rhombohedral KRb2Ag3BiSb (space group R3m); PBEsol; static dielectric constant κ 15.6
tetragonal Cs2MnCl4 (space group I4/mmm); r²SCAN (remark: not the ground state); elastic Debye temperature θD 164.9 K
monoclinic W2ReS4Se2 (space group Cm); rev-vdW-DF2; DOS within ~0.2 eV of EF 0.470 states/eV per atom
orthorhombic V3GeC (space group Cmcm); vdW-DF-C09; DOS within ~0.2 eV of EF 0.627 states/eV per atom
ScS (space group P63/mmc); r2SCAN+rVV10; K0 108 GPa
Ti6InSn (space group Pmm2); HSE06; DOS within ~0.2 eV of EF 0.530 states/eV per atom
Ce2Se2BrCl (space group P-4m2), -1% uniaxial strain along [001]; PBEsol+SOC; DOS within ~0.2 eV of EF 2.782 states/eV per atom; highest spin magnetic moment among all atomic sites 0.864 μB; maximum magnitude of the site-projected orbital moment 1.074 μB
trigonal Co2AlSn2 (space group P-3m1); HSE06; softest optical mode frequency at q = 0 (negative if unstable) 132.6 1/cm
tetragonal La2Ir3AlSi4 (space group P-4m2), at a pressure of 1.5 GPa; PBEsol; DOS within ~0.2 eV of EF 0.647 states/eV per atom
trigonal SrRhPdO6 (space group P312); PET-OMat-S (machine-learned potential); arithmetic mean of the Voigt and Reuss shear moduli 34.92 GPa; modulus of elasticity (Hill average) 92.82 GPa; C11 172.8 GPa; C12 94.06 GPa; C13 58.91 GPa; C33 98.37 GPa
Sc2CuAgO4 (space group P-6m2); PBEsol (remark: without LO-TO splitting); highest-frequency Γ mode without LO–TO splitting 720 1/cm
delafossite AgScO2 (space group R-3m); evGW@r2SCAN; calculated band gap 4.26 eV; vs expt.: optical gap = 3.8 eV (powder, diffuse reflectance)
orthorhombic CaCu2O3 (space group Pmmn); SG4; calculated band gap 0.00 eV
ScAgS2 (space group P3m1); AM05; calculated minimum direct energy gap 1.818 eV
trigonal Ti2VSnSe8 (space group P3m1), keeping the W2VSnSe8 lattice; r2SCAN+rVV10; net spin moment 0.09 μB/atom
rhombohedral Mg4CdSe2Te3 (space group R3m); HSE06; calculated minimum direct energy gap 2.189 eV; hole effective mass (harmonic mean over directions) 0.495 m₀